Computed values

orthorhombic In2S (Cmcm, No. 63) (-4.5% (001) biaxial strain) was studied in DFT-PBEsol, where its lowest zone-center optical phonon frequency (negative if imaginary) equals -45.64 cm^-1.
cubic AlCuNiTi (F-43m, No. 216) (P = 12 GPa) was studied in hybrid DFT (HSE06), where its electronic density of states near the Fermi level (within about 0.2 eV) equals 0.301 states/eV per atom and its average vF equals 4.393 10⁵ m/s.
Within rev-vdW-DF2, monoclinic NbTlOBr4 (C2, No. 5) is found to have a volume of 27 Å³ per atom.
tetragonal Ag4Cu4Ge (I4/mmm, No. 139) was studied in r2SCAN+D3(BJ), where its ΔEf equals 0.2 eV per atom.
Within r2SCAN+D3(BJ)-ATM, cubic SnInPd (F-43m, No. 216) is found to have an electronic density of states near the Fermi level (within about 0.2 eV) of 0.323 states/eV per atom and an average vF of 10.94 10⁵ m/s.
tetragonal Al5Rh3Ru2 (P4/mmm, No. 123) was studied in rSCAN, where its electronic density of states near the Fermi level (within about 0.2 eV) equals 0.298 states/eV per atom.
Within RS-DDH, AgNCO (Cmcm) is found to have a calculated smallest valence-to-conduction band gap at the same k-point of 4.237 eV.
Within DFT-PBEsol, rhombohedral Co3IrNb2 (R-3m, No. 166) (cell parameters taken from Zr2IrCo3) (remark: without LO-TO splitting) is found to have a highest phonon wavenumber at q = 0 (without LO–TO splitting) of 303 cm^-1.
tetragonal Al2Ru3Ta (P4/mmm, No. 123) was studied in r2SCAN+SOC, where its electronic density of states near the Fermi level (within about 0.2 eV) equals 0.351 states/eV per atom.
monoclinic AlGa3Sb3As (Cm, No. 8) was studied in hybrid DFT (HSE06), where its calculated smallest valence-to-conduction band gap at the same k-point equals 0.473 eV and its hole effective mass (harmonic mean over directions) equals 0.110 m₀.
Within rVV10, hexagonal PtMoSe4 (P-6m2, No. 187) is found to have a volume of 22 Å³ per atom.
orthorhombic Co2W (Immm, No. 71) was studied in PET-OMat-S (machine-learned potential), where its volume equals 12 Å³ per atom.
Mg2AuN (R3m) was studied in PET-MAD-S 1.6 (machine-learned potential), where its elastic tensor component C44 equals 34.72 GPa, its Voigt-Reuss-Hill Poisson ratio ν_VRH equals 0.281, its longitudinal sound speed in the polycrystalline material equals 4.454 km/s, its transverse elastic wave velocity in the polycrystal equals 2.460 km/s and its Debye temperature derived from elastic moduli equals 336.4 K.
Within DFT (r2SCAN), MnP-type NiSi (+1% (100) biaxial strain) is found to have a volume of 12 Å³ per atom. In experiments on unstrained NiSi (Pnma), the volume is 12.15 Å³/atom (diffraction).
trigonal Ga2Au2ScBa (P-3m1, No. 164) was studied in PET-OMAD-S (machine-learned potential), where its ΔEf equals -0.7 eV per atom.
TaNbAs2 (Pc) was studied in DFT (r2SCAN), where its volume equals 17 Å³ per atom.